DFT results

OFR2 run on Nb₃Ru (Cmcm), +3% biaxial strain in the (001) plane finished: theoretical VBM–CBM gap = 0.0 eV
HISS run on L10 VRh, +3.38% shear strain between [110] and [001] finished: theoretical VBM–CBM gap = 0.0 eV
DFT (PBEsol) run on YScSe (P4/nmm), +0.8% biaxial strain in the (001) plane finished: theoretical VBM–CBM gap = 0.0 eV
HSEsol run on GeSiO₃ (Pm3̄m), on the lattice of GeTiO3 finished: theoretical VBM–CBM gap = 2.5 eV
hybrid DFT (HSE06) run on Zr₄Pt₂NiPd (Pm), +1.6% biaxial strain in the (001) plane finished: theoretical VBM–CBM gap = 0.0 eV
PBEsol+DMFT run on Cu₃Pt₂Ni (P3m1) finished: theoretical VBM–CBM gap = 0.0 eV
optB88-vdW run on InGaAlSe3 (Cm) finished: theoretical VBM–CBM gap = 1.5 eV
rev-vdW-DF2 run on Pt₂Al₃ (P3̄m1) finished: theoretical VBM–CBM gap = 0.0 eV
hybrid DFT (HSE06) run on HfSi2 (P6222) finished: theoretical VBM–CBM gap = 0.0 eV; vs measured: HfSi2 (Cmcm): band gap = 0 eV (metallic, no gap)
r2SCANh run on Ca₃CdS₄ (Pmmm) finished: theoretical VBM–CBM gap = 3.3 eV
HISS run on AgAl4 (R-3m), -2.4% uniaxial strain along [1-100] finished: theoretical VBM–CBM gap = 0.0 eV
DFT (LDA) run on AgZnIn2 (R-3m), +1.2% biaxial strain in the (0001) plane finished: theoretical VBM–CBM gap = 0.0 eV
GAM run on Cs2InF5 (P4/mmm), -0.75% biaxial strain in the (001) plane finished: theoretical VBM–CBM gap = 5.1 eV
hybrid DFT (HSE06) run on MnCN₂ (P6₃/mmc), on the lattice of CoCN2 (remark: doubtful) finished: theoretical VBM–CBM gap = 0.3 eV; vs measured: unstrained MnCN2 (R-3m): band gap = 3.4 eV (powder, 295 K, N K-edge X-ray emission and absorption)
DFT (r2SCAN) run on Ga6As5Sb (Pm) finished: theoretical VBM–CBM gap = 0.4 eV
DFT (LDA) run on C₈H₂₈F₆N₂O₄V₂ (P1̄), at 0.5 GPa finished: theoretical VBM–CBM gap = 1.1 eV